Computed values

At the HSE06 + SOC level, electron carriers in CaYBiSe4 (P2/m) shows a thermopower at 900 K for a doping level of 1e+18 cm⁻³ of -620 μV/K, a thermopower at 900 K for a doping level of 1e+19 cm⁻³ of -422 μV/K, a thermopower at 900 K for a doping level of 1e+20 cm⁻³ of -229 μV/K and a thermopower at 900 K for a doping level of 1e+21 cm⁻³ of -81 μV/K.

At the HSE06 + SOC level, holes in ZnAl4As4Se (R3m) shows a thermopower at 900 K for a doping level of 1e+18 cm⁻³ of 629 μV/K, a thermopower at 900 K for a doping level of 1e+19 cm⁻³ of 432 μV/K, a thermopower at 900 K for a doping level of 1e+20 cm⁻³ of 248 μV/K and a thermopower at 900 K for a doping level of 1e+21 cm⁻³ of 113 μV/K.

At the r2SCAN+rVV10 level, Fr3In2Br9 (R-3c) shows a computed electronic band gap of 2.96 eV.

According to DFT-r2SCAN, MgZn3O4 (Pmn21) has a ⟨ε_static⟩ of 7.7, a mean polar optical phonon energy of 74 meV and a ⟨ħω_ph⟩ of 43 meV.

According to DFT-r2SCAN, Sr2ZnScO5 (Cmc21) has an average on-site force constant of Sr of 121 N/m, an average on-site force constant of Zn of 169 N/m, an average on-site force constant of Sc of 140 N/m and an average on-site force constant of O of 125 N/m.

According to DFT-r2SCAN, CuAu-ordered Ga2AsP (P-4m2) has a square root of the per-axis mean-square displacement (MSD) of Ga at 298 K of 0.087 angstrom, a square root of the per-axis mean-square displacement (MSD) of As at 298 K of 0.081 angstrom and a square root of the per-axis mean-square displacement (MSD) of P at 298 K of 0.081 angstrom.

At the DFT-r2SCAN level, Y-211 (BaY2CuO5) (Pnma) shows a formation energy per atom of -2.99 eV per atom. Measurements on it find a formation enthalpy of -2656 kJ/mol (orthorhombic Pnma, 298 K, dissolution calorimetry).

At the r2SCAN+U level, Sr4LaMn5O13 (Pm) (remark: without LO-TO splitting) shows a top zone-centre optical mode of 668 1/cm.